Computed values

When CuTaO3 [Cmcm] is calculated with MACE-MPA-0 (machine-learned potential), the volume is 16.8 Å^3/atom.
When IrPdNi2Si4 [Pm] is calculated with GGA-PBE, the volume is 13.6 Å^3/atom.
When Ti2PtPdSi2 [Pmn21] (+2% (100) biaxial strain) is calculated with GGA-PBE, the ΔE vs. the undeformed cell is 9.530 meV atom⁻¹ and the mean in-plane normal stress in the tension-positive convention is 5.023 GPa.
When MoWS4 [P-6m2] (+1.6% (0001) biaxial strain) is calculated with rev-vdW-DF2, the strain perpendicular to the (0001) plane is -0.651 %.
We ran PBE+D3 on t-Se (biaxially strained by -3.6% in the (10-10) plane, cell otherwise fixed) and found that its ΔE vs. the undeformed cell is 17.11 meV atom⁻¹ and its mean in-plane normal stress in the tension-positive convention is -3.288 GPa.
We ran PET-MAD-S 1.6 (machine-learned potential) on BeGeCTe [I212121] and found that its volume is 16.8 Å^3/atom.
When PdNi3 [Cmmm] is calculated with PW91, the volume is 12.0 Å^3/atom.
When In2PBr [R3m] is calculated with r²SCAN, the calculated band-gap energy is 1.39 eV.
When TiNiCu2Al8 [P422] (+1.2% (110) biaxial strain) is calculated with EAM (force field), the ΔE vs. the undeformed cell is 0.657 meV atom⁻¹ and the mean in-plane normal stress in the tension-positive convention is 0.540 GPa.
When Mn6CuZnN2 [P4/mmm] is calculated with GGA-PBEsol, the electronic DOS in a window of about ±0.2 eV centered on the Fermi energy is 0.969 states/eV per atom, the spin polarization near EF is -10.12 % and the largest on-site spin moment is 1.285 μB.
When YLaCo2Si2 [P4mm] is calculated with r²SCAN, the calculated band-gap energy is 0.00 eV.
When MoSSe (P3m1) is measured, the band gap is 1.96 eV (film, 1 layer, 13 K, scanning tunnelling spectroscopy). We ran GW (G₀W₀@LDA) on MoSSe [P-6m2] (+0.8% (0001) biaxial strain) (remark: doubtful) and found that its calculated band-gap energy is 0.72 eV.
We ran GGA-PBE on HfTaCN [Pmm2] (remark: doubtful: it includes the strain energy of another functional's geometry) and found that its configurational energy relative to the ordered P3m1 structure containing 25% unlike pairs is 7.020 meV atom⁻¹.
When ZrNbO4 [R-3m] is calculated with GGA-PBEsol, the E_form is -2.95 eV atom⁻¹.
We ran LDA on AlSb [Pa-3] (remark: doubtful: it includes the strain energy of another functional's geometry) and found that its relative energy E_rel (reference: P1 structure) is -134.3 meV atom⁻¹.
We ran PET-OMat-S (machine-learned potential) on AgCoNiAl3 [P3m1] (remark: without LO-TO splitting) and found that its highest phonon wavenumber at q = 0 (without LO–TO splitting) is 321 cm^-1.